According to LDA, ordered In0.25Al0.75N (P3m1, #156) has a calculated Eg (direct) of 1.467 eV.
According to r2SCAN, zinc-blende GaAs has an isotropic shear modulus μ (Hill approximation) of 45.60 GPa, an E_VRH of 113.0 GPa, an elastic stiffness coefficient c11 of 115.3 GPa, an elastic stiffness coefficient c12 of 50.73 GPa and an elastic stiffness coefficient c44 of 57.46 GPa. Measurements on GaAs (F-43m) find a shear modulus of 46.6 GPa, a Young's modulus of 116 GPa, a C11 of 118.1 GPa, a C12 of 53.2 GPa (zincblende, single crystal, pure) and a C44 of 59.4 GPa (zinc blende, 300 K).
According to PBEsol, ordered CsTlBr0.5Cl2.5 (I4mm, #107) (-3.6% uniaxial strain along [100]) has a volume per atom of 34.3 Å³ per atom.
According to HSE06@PBE, HfSiO4 (I-4m2, #119) has a calculated Eg of 5.86 eV. As measured, HfSiO4 (amorphous) has a band gap of 6.0 eV.
At the PET-OMat-S (machine-learned potential) level, MnGeO4 (Cmmm, #65) shows a B0 of 201 GPa.
At the WC level, CoRuSi2 (P21, #4) shows a largest local spin magnetic moment μ_spin of 0.444 μB.
According to PBEsol+D3(BJ), Ga2InP3 (P3m1, #156) (on the lattice of InGa2As3) has a calculated Eg (direct) of 0.351 eV.
At the r2SCAN level, ordered Sr0.25Ca0.75Si2 (C222, #21) (-1.2% uniaxial strain along [010]) shows a N(E) within ~0.4 eV of EF of 0.261 states/eV per atom, a strain-induced change in total energy of 1.349 meV per atom and a uniaxial tensile stress (negative in compression) of -1.754 GPa.
At the PET-OMat-S (machine-learned potential) level, RuPdSi (P-62m, #189) shows an E_f of -0.42 eV atom⁻¹.
At the PBE level, LiNbO3 (C2/m) (-0.75% biaxial strain in the (010) plane) shows a calculated Eg of 3.63 eV. As measured, unstrained LiNbO3 (trigonal, R3c) has a band gap of 4.0 eV.
At the PBE level, Si2As2O (Cmc21, #36) shows a B0 of 32 GPa.
According to PET-OMAD-S (machine-learned potential), LiAs (P4/mmm) has an isotropic shear modulus μ (Hill approximation) of 21.03 GPa, an E_VRH of 56.41 GPa, an elastic stiffness coefficient c11 of 134.0 GPa, an elastic stiffness coefficient c12 of 33.48 GPa, an elastic stiffness coefficient c13 of 30.40 GPa and an elastic stiffness coefficient c33 of 87.02 GPa.
At the WC level, PtIrO4 (P-3m1, #164) shows a calculated Eg of 0.00 eV.
According to rSCAN, RuCa2O4 (Cmce, #64) (remark: doubtful: it includes the strain energy of another functional's geometry) has an E_f of -2.41 eV atom⁻¹.
At the SCAN level, MnZnO2 (Cm) shows a largest local spin magnetic moment μ_spin of 4.320 μB.
According to PBE0, SnCSi14 (P-42m, #111) has a calculated Eg (direct) of 1.378 eV.
According to MACE-MPA-0 (machine-learned potential), ordered Ta0.25Nb0.75N (Pmm2, #25) has a volume per atom of 11.0 Å³ per atom.
At the r2SCAN level, PtNiRuSi6 (Imm2) shows a N(E) within ~0.2 eV of EF of 0.232 states/eV per atom.
According to PBE, ordered Zr0.5Ti0.5O2 (I-4m2, #119) (+4.5% biaxial strain in the (001) plane) has a frequency of the lowest Γ-point optical mode (negative values denote imaginary frequencies) of -295.9 cm⁻¹ and a mean high-frequency relative permittivity of 5.685.
At the PET-OMat-S (machine-learned potential) level, MoCrS6 (P4/mmm, #123) (at 4 GPa) shows a volume per atom of 23.2 Å³ per atom.
At the PBE level, ordered NiPtGe0.5Si1.5 (Pm, #6) (+0.8% uniaxial strain along [010]) shows a volume per atom of 14.3 Å³ per atom.
According to MACE-MPA-0 (machine-learned potential), Al2LuLaO6 (R32, #155) (remark: without LO-TO splitting) has a top zone-centre optical mode of 739 cm⁻¹.
At the PBEsol level, Ta5NbRu6 (C2/m) (at 2 GPa) shows a N(E) within ~0.4 eV of EF of 0.849 states/eV per atom.
According to PBEsol, ordered In0.5Ga0.5P (P3m1, #156) has a volume per atom of 22.9 Å³ per atom.
At the PBEsol level, Ge5Sn (R32, #155) shows a N(E) within ~0.2 eV of EF of 0.471 states/eV per atom.
According to r2SCAN, ordered Sn0.25Si0.75C (Cm, #8) has a conduction-band effective mass of 0.36 mₑ.
At the PBE level, Zn5CaO6 (Cm, #8) shows a calculated Eg of 1.14 eV.
According to B3PW91, ScN (P63mc, #186) (on the lattice of InN) has a calculated Eg (direct) of 4.550 eV. In experiments on unstrained ScN (rock-salt, Fm-3m), the smallest direct gap is 2.1 eV.
At the r2SCAN level, ordered Hf0.25Ti0.75N (C2/m, #12) shows an a of 10.10 angstrom, a unit cell dimension b of 3.057 angstrom, a cell length c of 5.310 angstrom, a theoretical density of 7.778 g/cm^3, a ⟨dNN⟩ of 2.119 angstrom and a β angle of the conventional unit cell of 99.88 deg.
According to LAK, WV8Ta3 (R3m, #160) (-2.4% biaxial strain in the (0001) plane) has a N(E) within ~0.4 eV of EF of 0.689 states/eV per atom.
At the PBEsol level, ordered Hf0.5Ti0.5VO4 (Pm, #6) (+2.4% biaxial strain in the (010) plane) shows a net magnetization of 0.17 μ_B/atom.
At the SevenNet-0 (machine-learned potential) level, Sc2BiAlO6 (R3) (remark: without LO-TO splitting) shows a top zone-centre optical mode of 625 cm⁻¹.